{"compound": "orthorhombic In₂AlP₂Sb", "space_group": "Imm2", "method": "PET-MAD-S 1.6 (machine-learned potential)", "bulk modulus [GPa]": 60}
{"compound": "tetragonal IrPtCoAl₃", "space_group": "P4mm", "method": "MACE-MPA-0 (machine-learned potential)", "remark": "doubtful: it relaxed to a cell whose proportions differ from the given one's by over 8%", "bulk modulus [GPa]": 216}
{"compound": "B2 HfRu", "method": "r²SCAN", "bulk modulus [GPa]": 212}
{"compound": "Mg2SnPCl3", "space_group": "P4/mmm", "method": "SevenNet-l3i5 (machine-learned potential)", "bulk modulus [GPa]": 62}
{"compound": "monoclinic Mg₁₀TlGa", "space_group": "C2", "method": "PET-MAD-S 1.6 (machine-learned potential)", "bulk modulus [GPa]": 37}
{"compound": "Pt", "space_group": "Fm-3m", "measured": "bulk modulus = 274.1 GPa (single crystal, 300 K, inelastic X-ray scattering)", "method": "GGA-PBEsol", "remark": "doubtful", "bulk modulus [GPa]": 288}
{"compound": "cubic tungsten", "space_group": "Im3̄m", "measured": "bulk modulus = 311 GPa (bcc)", "method": "GGA-PBE", "bulk modulus [GPa]": 303}
{"compound": "β-brass (CuZn)", "measured": "bulk modulus = 116 GPa", "method": "GGA-PBE", "bulk modulus [GPa]": 114}
{"compound": "CsCl-type TiCo", "measured": "bulk modulus = 154 GPa", "method": "EAM (force field)", "bulk modulus [GPa]": 129}
{"compound": "cubic Pd₂AuBi", "space_group": "Fm3̄m", "method": "GGA-PBEsol", "bulk modulus [GPa]": 146}
{"compound": "orthorhombic NbVN₂", "space_group": "Pmm2", "method": "GGA-PBE", "bulk modulus [GPa]": 312}
{"compound": "half-Heusler HfCoBi", "space_group": "F4̄3m", "method": "MACE-MPA-0 (machine-learned potential)", "bulk modulus [GPa]": 139}
{"compound": "cubic Ru₂FePb", "space_group": "Fm3̄m", "method": "GGA-PBEsol", "bulk modulus [GPa]": 208}
{"compound": "cubic LaIn₃", "space_group": "Pm3̄m", "method": "GGA-PBE", "bulk modulus [GPa]": 49}
{"compound": "B1 scandium arsenide", "method": "GGA-PBE", "bulk modulus [GPa]": 86}
{"compound": "orthorhombic W₂CrO₉", "space_group": "Cmmm", "method": "PET-MAD-S 1.6 (machine-learned potential)", "bulk modulus [GPa]": 170}